DFT results

DFT (r2SCAN) predicts that K2HgS (Fm-3m) has a formation energy from the elements of -0.87 eV per atom.
r2SCAN+D4 gives rhombohedral Bi2Se3 (R-3m) a net magnetic moment μ of 0.00 Bohr magnetons per atom.
DFT (PBE) predicts that K3Nb3O6(BO3)2 (P31m) has a volume per atom of 13.7 Å³/atom. In the lab, K3Nb3O6(BO3)2 (P31m) shows a volume of 13.16 Å³/atom (diffraction).
DFT (r2SCAN) gives YNiSb (R-3m) (NSP calculation) a calculated density of 6.91 g cm⁻³, a cohesive energy (E_coh) of 4.62 eV per atom and a density of states at the Fermi level of 0.28 per eV per atom.
DFT (r2SCAN) predicts that KPb2AcO6 (Pmn21) has a net magnetic moment μ of 0.00 Bohr magnetons per atom.
r2SCAN+rVV10 predicts that MgGaSbTe (Pmm2) has a formation energy from the elements of -0.58 eV per atom.
DFT (r2SCAN) gives FeGeAs2 (I-42d) a calculated density of 5.22 g cm⁻³, a decomposition energy (negative if stable) of 139 meV per atom and a density of states at the Fermi level of 0.06 per eV per atom.
r2SCAN+U predicts that Bi2NiCoO6 (I4mm) has a formation energy from the elements of -1.14 eV per atom.
r2SCAN+U+rVV10 predicts that Cs2CuMnCl6 (C2/m) (remark: the magnetic order is undecided) has a net magnetic moment μ of 0.00 Bohr magnetons per atom.
DFT (r2SCAN) predicts that CoN (F-43m) has a net magnetic moment μ of 0.00 Bohr magnetons per atom.
DFT (PBE) gives Tl2Sr2Se3 (R-3m) a formation energy from the elements of -1.35 eV per atom.
DFT (PBE) gives KSbCl6 (R-3) a volume per atom of 33.1 Å³/atom.